DFT results

Q: What does PBE+U give for the sodium vanadium oxide Na₂V₆O₁₃ (space group C2/m)?
A: The E_f is -2.41 eV per atom.

Task: estimate the LDA result for ScAlN2 (space group P4/mmm) (+1.6% biaxial strain in the (110) plane, other dimensions held) (remark: without LO-TO splitting).
Answer: ω_max(Γ) 617 1/cm

Task: estimate the PBE result for cubic lithium bismuthide (space group Fm3̄m).
Answer: frequency of the lowest Γ-point optical mode (negative values denote imaginary frequencies) 156.8 1/cm

Task: estimate the LAK result for HfSiC₂ (space group P4̄m2).
Answer: cell volume per atom 13.3 Å³/atom

Q: What does PBEsol give for a sheet of SbNbC2 (+1.2% uniaxial strain in its plane, at right angles to a shortest lattice vector)?
A: The electron band mass is 0.28 m_0.

Task: estimate the SCAN result for intermetallic AlWMo (space group Imm2) (at 8 GPa).
Answer: near-Fermi-level density of states (DOS, window half-width ≈ 0.2 eV) 0.570 states/eV per atom and Fermi velocity averaged over the Fermi surface 5.343 10⁵ m/s

Q: What does PBEsol give for TiTaC2 (space group R-3m) (-1% uniaxial strain along [0001])?
A: The average strain perpendicular to the loading direction is 0.240 %.

Q: What does PET-OMAD-S (machine-learned potential) give for ScInN2 (space group P4/mmm) (remark: without LO-TO splitting)?
A: The ω_max(Γ) is 521 1/cm.

Q: What does PBE give for B₆N₅P (space group Cm) (biaxially strained by +2.4% in the (001) plane)?
A: The electron band mass is 0.47 m_0.

Task: estimate the MACE-MPA-0+D3(BJ) (machine-learned potential) result for KYTi2O6 (space group I-42m) (remark: without LO-TO splitting).
Answer: ω_max(Γ) 800 1/cm

Q: What does MACE-MPA-0 (machine-learned potential) give for L12 MnNi₃ (ε_[111] = +2%, uniaxial)?
A: The cell volume per atom is 11.6 Å³/atom.
In experiments on unstrained MnNi3 (Pm-3m), the volume is 11.60 Å³/atom (diffraction).

Task: estimate the PBEsol result for Sn₂PbSeTe₂ (space group P3m1).
Answer: E_f -0.37 eV per atom

Task: estimate the PBE+D3(BJ) result for TaSe2 (space group C2/m).
Answer: near-Fermi-level density of states (DOS, window half-width ≈ 0.4 eV) 0.396 states/eV per atom

Task: estimate the r²SCAN result for the copper zinc selenide CuZnSe₂ (space group R3m) (biaxially strained by +2% in the (0001) plane).
Answer: near-Fermi-level density of states (DOS, window half-width ≈ 0.2 eV) 0.521 states/eV per atom, Fermi velocity averaged over the Fermi surface 4.311 10⁵ m/s, energy difference ΔE with respect to the unstrained lattice 6.380 meV/atom and average in-plane stress (tensile positive) 2.358 GPa

Q: What does PBE give for the zirconium titanium nitride ZrTi₅N₆ (space group C2/m) (ε_[010] = +2.4%, uniaxial)?
A: The near-Fermi-level density of states (DOS, window half-width ≈ 0.4 eV) is 0.403 states/eV per atom.

Q: What does LDA give for Heusler LiAg₂Sn?
A: The cell volume per atom is 17.0 Å³/atom.
In the lab, LiAg2Sn (Fm-3m) shows a volume of 17.90 Å³/atom (293 K, diffraction).

Task: estimate the r²SCAN result for TiSiC2 (space group P3m1).
Answer: directionally averaged hole effective mass (harmonic mean) 0.667 m_0

Task: estimate the MACE-MPA-0 (machine-learned potential) result for the potassium bismuth hafnium oxide KBiHf₂O₆ (space group I4̄2m).
Answer: cell volume per atom 13.8 Å³/atom

Q: What does HSE06 give for ordered Zr₀.₅Ti₀.₅O₂ (space group P2/c)?
A: The calculated direct gap E_g,dir is 4.386 eV.
In experiments on Zr0.5Ti0.5O2 (alloy, Pbcn), the band gap is 3.65 eV (diffuse reflectance at room temperature).

Task: estimate the MACE-MPA-0 (machine-learned potential) result for the gallium aluminum phosphide Ga₃Al₄P₇ (space group R3m) (R3m-type order, 14% pairs of dissimilar atoms).
Answer: total energy minus that of the R3m configuration in which 43% of pairs are unlike -2.911 meV/atom

Q: What does PBEsol give for ordered Ga₀.₈Al₀.₂P₀.₈As₀.₂ (space group Imm2)?
A: The cell volume per atom is 20.6 Å³/atom.

Task: estimate the GFN1-xTB (tight binding) result for the niobium molybdenum selenide NbMo₃Se₈ (space group Pmm2) (remark: doubtful: it relaxed to a cell whose proportions differ from the given one's by over 8%).
Answer: cell volume per atom 19.2 Å³/atom

Task: estimate the PET-OMat-S (machine-learned potential) result for the silver niobium phosphide AgNbP₂ (space group R3̄m).
Answer: frequency of the lowest Γ-point optical mode (negative values denote imaginary frequencies) -45.86 1/cm

Q: What does MACE-MPA-0+D3(BJ) (machine-learned potential) give for cubic aluminum antimonide (keeping the GaSb lattice)?
A: The Hill shear modulus is 25.48 GPa, the Young's modulus E in the Hill approximation is 67.53 GPa, the elastic stiffness constant C11 is 86.47 GPa, the elastic stiffness constant C12 is 53.40 GPa, the elastic stiffness constant C44 is 34.04 GPa and the Voigt-Reuss-Hill Poisson ratio ν_VRH is 0.325.
Measurements on unstrained AlSb (F-43m) find a shear modulus of 31.9 GPa, a C11 of 88 GPa, a C12 of 44.27 GPa (single crystal, 300 K) and a Poisson's ratio of 0.268 (isotropic average of measured elastic constants). Measurements on unstrained AlSb (cubic ZnS structure, F-43m) find a C44 of 41.6 GPa. Measurements on unstrained AlSb (zincblende, F-43m) find a Young's modulus of 79.4 GPa (isotropic polycrystal average).

Task: estimate the CHGNet 0.3.0 (machine-learned potential) result for Sr₂TiN₂I₂ (space group I4/mmm) (at 10 GPa).
Answer: cell volume per atom 19.8 Å³/atom

Q: What does PBEsol give for MnPtNiIn (space group F-43m)?
A: The a-axis lattice constant is 6.175 Å, the density is 11.95 g cm⁻³ and the average nearest-neighbour interatomic distance is 2.674 Å.

Q: What does PBEsol give for MgSnCSe (space group R3m) (ε_[112̄0] = -2.4%, uniaxial)?
A: The average strain perpendicular to the loading direction is 0.690 %.

Q: What does PBE+U give for the gadolinium cobalt boride GdCo₄B (space group P6/mmm)?
A: The net magnetic moment μ is 0.54 Bohr magnetons per atom.
Measurements on GdCo4B (P6/mmm) find a saturation moment per atom of 0.555 μB (extraction magnetometry at low temperature).

Q: What does r²SCAN give for intermetallic Al₂Pt (space group Fm3̄m) (keeping the Al₂Cu lattice)?
A: The elastic stiffness constant C44 is 50.29 GPa, the Voigt-Reuss-Hill Poisson ratio ν_VRH is 0.396, the polycrystalline P-wave velocity is 5.511 km s⁻¹, the shear sound speed (polycrystalline) is 2.290 km s⁻¹ and the θ_D^el is 308.0 K.

Task: estimate the PET-OMat-S (machine-learned potential) result for intermetallic FePt₃Ni₂ (space group Pmmm) (biaxially strained by +1.5% in the (001) plane).
Answer: cell volume per atom 13.8 Å³/atom

Task: estimate the MACE-MPA-0 (machine-learned potential) result for a two-dimensional structure of indium monosulfide (InS).
Answer: frequency of the lowest Γ-point optical mode (negative values denote imaginary frequencies) 47.92 1/cm

Task: estimate the LAK result for Nb2SSeTe2 (space group P3m1) (remark: doubtful: it includes the strain energy of another functional's geometry).
Answer: E_f -0.68 eV per atom